In experiments on C3H5N9 (P-1) at ambient pressure, the volume is 9.92 Å³/atom (150 K, diffraction). According to PET-OMAD-S+D3(BJ) (machine-learned potential), C3H5N9 (P-1) (at 3 GPa) has a V/N of 8.2 Å³ per atom.